Q: What does PET-OMAD-S (machine-learned potential) give for MgIn2GeN4 (I-4, tetragonal)?
A: The average volume per atom is 13.5 Å^3/atom.

Task: estimate the PBEsol result for B2AlSb3 (I-4m2, tetragonal).
Answer: average volume per atom 21.4 Å^3/atom

In experiments on TaPd2 (Immm), the volume is 15.36 Å³/atom (diffraction).
Q: What does LDA give for TaPd2 (Immm, orthorhombic)?
A: The average volume per atom is 14.9 Å^3/atom.

Measurements on Pb (Fm-3m) find a volume of 30.32 Å³/atom (diffraction).
Task: estimate the PBEsol result for lead (Pb) (Fm-3m, cubic).
Answer: average volume per atom 29.8 Å^3/atom

Experimentally, V3Si (Pm-3n) has a volume of 13.30 Å³/atom (diffraction).
Task: estimate the optB86b-vdW result for cubic trivanadium silicide.
Answer: average volume per atom 12.8 Å^3/atom

Q: What does r²SCAN give for Al2Ir (P4/mmm)?
A: The average volume per atom is 16.9 Å^3/atom.

As measured, LiBr (Fm-3m) at ambient pressure has a volume of 20.81 Å³/atom (diffraction).
Task: estimate the PBE result for B1 lithium bromide (at p = 10 GPa).
Answer: average volume per atom 16.6 Å^3/atom

Q: What does LDA give for Heusler ZrCu2Al (Fm-3m, cubic)?
A: The average volume per atom is 14.2 Å^3/atom.

Experimentally, CsI (Pm-3m) has a volume of 47.62 Å³/atom (diffraction).
Q: What does LDA give for rock-salt cesium iodide?
A: The average volume per atom is 51.6 Å^3/atom.

Measurements on CoTi2 (Fd-3m) find a volume of 12.70 Å³/atom (diffraction).
Q: What does PET-OMat-S (machine-learned potential) give for CoTi2 (Fm-3m, cubic)?
A: The average volume per atom is 16.2 Å^3/atom.

In experiments on CuAlSe2 (I-42d), the volume is 21.54 Å³/atom (diffraction).
Q: What does PBEsol+D3 give for copper aluminum diselenide (CuAlSe2) (R-3m, rhombohedral)?
A: The average volume per atom is 21.4 Å^3/atom.

Task: estimate the MACE-MPA-0 (machine-learned potential) result for AlB2N2P (P3m1) (-3% biaxial strain in the (0001) plane).
Answer: average volume per atom 9.2 Å^3/atom

Experimentally, Zr (Im-3m) has a volume of 23.72 Å³/atom (diffraction).
Q: What does PET-OMat-S (machine-learned potential) give for fcc zirconium?
A: The average volume per atom is 23.2 Å^3/atom.

When unstrained CaO (Fm-3m) is measured, the volume is 13.92 Å³/atom (300 K, diffraction).
Task: estimate the PBEsol result for calcium oxide (CaO) (biaxially strained by +3.6% in the (001) plane).
Answer: average volume per atom 14.4 Å^3/atom

Q: What does PBE give for ZrTa3C4 (Pm-3m, cubic)?
A: The average volume per atom is 11.6 Å^3/atom.

Task: estimate the PBEsol result for Ga2InN3 (P3m1, trigonal).
Answer: average volume per atom 12.7 Å^3/atom